DFT results

Crystal, Space group, Theory, V/N [Å^3/atom], lab value
TlPbI3, Cmcm, rev-vdW-DF2, 41.1, volume 40.81 Å³/atom (diffraction)
KInSe₂, C2/c, r2SCAN, 32.2, volume 31.17 Å³/atom (diffraction)
rock-salt PbSe, -, PBE+D3, 28.8, volume 28.71 Å³/atom (diffraction)
MnSiO₃ clinopyroxene, -, AM05, 11.8, volume 11.39 Å³/atom (diffraction)
L12 ScAl₃, -, r2SCANh, 17.0, -
α-SnS, Pnma, revPBE+D3, 23.1, volume 24.19 Å³/atom (diffraction)
cubic GaV₄S₈, -, LAK, 18.3, volume 17.34 Å³/atom (diffraction)
rock-salt SrS, Fm3̄m, r2SCAN-L, 27.2, volume 27.27 Å³/atom (diffraction)
TiB, Pnma, r2SCAN+D3, 10.4, volume 10.67 Å³/atom (diffraction)
bcc Cs, -, "PBEsol, at 300 K with vibrations, on the crystal relaxed again in that", 116.0, "volume 110.45 Å³/atom (5 K, diffraction)"
rutile ZnF₂, -, MS2, 11.5, "volume 11.56 Å³/atom (293 K, diffraction)"
RbCoF3, Pm-3m, r2SCAN+U, 14.0, -
SrHI₃O₉, P2₁/c, HSE06, 15.4, -
zinc-blende CdTe, F4̄3m, HSEsol, 34.0, volume 34.01 Å³/atom (diffraction)
K₂Mg(CO₃)₂, R3̄m, HSE06, 12.3, -
Heusler Ni2MnSn, Fm-3m, RPBE, 14.3, volume 13.91 Å³/atom (diffraction)